Calculated properties

RbIrTe2 (R-3m), Co substituting for Ir, 1 in 7; revPBE0; calculated largest gap near EF: 2.087 eV; calculated ε(lowest unoccupied) − ε(highest occupied): 2.087 eV
Sr₈Te₅Se (C2/m, monoclinic); PBEsol; atomic volume: 38.5 Å^3/atom
MgSc2Fe (P4/mmm), (110) surface, 6.6 Å film; r²SCAN; N(E) within ~0.2 eV of EF: 1.198 states/eV per atom
Al₂Ga₄P₅As (P1, triclinic); r²SCAN; E_form: -0.58 eV atom⁻¹
La6YS8 (I4/mmm), neutral La vacancy, 30-atom cell; HSE06 (remark: doubtful); N(E) within ~0.4 eV of EF: 0.294 states/eV per atom
Cr₂MoAu₁₂ (I4/m, tetragonal); PBEsol; net magnetization: 0.52 μB per atom
FrTl₂F₇ (Cmmm, orthorhombic), neutral H interstitial defect, 30-atom supercell; r²SCAN (remark: doubtful); largest local spin magnetic moment μ_spin: 0.794 μ_B
SiO₂ (P1, triclinic), Br incorporated on the O sublattice (site 3 of 8), 1 of 32 replaced; r²SCAN; calculated ε(lowest unoccupied) − ε(highest occupied): 2.588 eV
BaSrCa2Sb2O (I4mm); HSE06; calculated bandgap: 1.27 eV
Hf3PdNi2Al3 (P-62m), (10-10) surface, 12.0 Å film; HSE06; N(E) within ~0.2 eV of EF: 0.379 states/eV per atom
MgV₄O₈ (Pm, monoclinic), neutral Mg-on-vanadium antisite (site 4 of 4), 26-site supercell, all Δμ = 0 relative to the elemental phases; r²SCAN; E_form: -0.50 eV
Sn₂S₃ (P2₁/m, monoclinic), ultrathin sheet, 1 layer thick; HSE06; E_vac − E_CBM: 4.40 eV; vs experiment: Sn2S3 (Pnma): electron affinity = 3.56 eV (single crystal, 300 K, XPS and IPES)
alpha-HGaO2 (Pnma), (010) surface, 7.4 Å film; HSE12; E_vac − E_CBM: 3.16 eV
Pb₃Sn₂Se₄Te (Cm, monoclinic), neutral Pb-on-Sn antisite (next to 6 Se), 30-site supercell, all Δμ = 0 relative to the elemental phases; r²SCAN; E_form: -0.56 eV
Fe4AlSi3 (P4/mmm), neutral Si vacancy (site 2 of 3), 32-atom cell; r²SCAN; N(E) within ~0.4 eV of EF: 0.764 states/eV per atom
Hf₂Au₃(001) surface (P4/nmm, tetragonal), slab thickness = 14.9 Å; PBEsol; N(E) within ~0.2 eV of EF: 1.089 states/eV per atom
CdZn₃O₄ (Pm, monoclinic); GW (G0W0@r²SCAN); calculated largest gap near EF: 1.524 eV; calculated ε(lowest unoccupied) − ε(highest occupied): 1.524 eV; vs experiment: CdZn3O4 (alloy, P63mc): band gap = 2.46 eV (film, near-band-edge luminescence)
BaScCuTe₃(001) surface (P2₁/m, monoclinic), slab thickness = 9.2 Å; PBEsol; surface energy σ: 0.34 J/m^2
Fe₃Ir, (100)-oriented film, thickness ≈ 8 Å, indexed as {0001} in the underlying hexagonal cell, Ru substituted for the outermost Fe; HSE06; N(E) within ~0.2 eV of EF: 0.557 states/eV per atom; spin polarization P close to the Fermi level: 11.19 %; largest local spin magnetic moment μ_spin: 3.170 μ_B
ZrTiNbN₃(010) surface (C2/c, monoclinic), slab thickness = 9.3 Å; HSE12s; calculated bandgap: 0.00 eV
Hf₂Nb₂TaTi₃C₈ (P1, triclinic); HSE06 (remark: doubtful: it includes the strain energy of another functional's geometry); E_form: -0.93 eV atom⁻¹
β-Mn-type Mo₃Al₂C, Hg incorporated on the Al sublattice, 1 of 8 replaced; r²SCAN+SOC; substitution energy: 0.93 eV
anticotunnite Mg₂Si(010) surface, slab thickness = 10.4 Å; PBEsol; N(E) within ~0.2 eV of EF: 0.285 states/eV per atom
ZrSHBr (R3m), sheet, 1 layer; rVV10; E_form: -1.30 eV atom⁻¹
HfSn₂SiO₈ (Immm, orthorhombic); PBEsol; unit-cell edge length a: 6.164 Å; lattice constant b: 6.540 Å; c-axis lattice parameter: 6.645 Å; theoretical density: 7.091 g cm⁻³; average nearest-neighbour interatomic distance: 1.910 Å; average distance between Sn and its 6 nearest neighbours: 2.063 Å
La₂Au₂CuPt₃ (Cm, monoclinic); PET-MAD-S 1.6 (machine-learned potential); E_form: -0.75 eV atom⁻¹
OsTlO₃(112̄0) surface (R3̄, rhombohedral), slab thickness = 8.2 Å; HSE06; E_vac − E_CBM: 4.33 eV
Mn₃Pt(311) surface (Pm3̄m, cubic), slab thickness = 6.5 Å; r²SCAN (remark: doubtful); surface energy σ: 1.58 J/m^2
In₅AlAs₅Sb (P3m1, trigonal), neutral In self-interstitial, 36-atom supercell; HSE06; calculated ε(lowest unoccupied) − ε(highest occupied): 0.000 eV
Ti₃RhZn₂ (P4mm, tetragonal), Hg incorporated on the Zn sublattice (next to 1 Rh, 9 Ti and 4 Zn), 1 of 8 replaced; HISS; N(E) within ~0.4 eV of EF: 0.421 states/eV per atom
BaScP (P4/nmm, tetragonal); r²SCAN; N(E) within ~0.4 eV of EF: 0.863 states/eV per atom
Ti₁₂Sn₃Pb (Imm2, orthorhombic); PBEsol; E_form: -0.30 eV atom⁻¹